{"compound": "delafossite CuGaO2", "measured": "CuGaO2 (Pna21): band gap 1.47 eV (powder, diffuse reflectance absorption edge)", "method": "HSE06", "theoretical smallest direct gap [eV]": 3.84}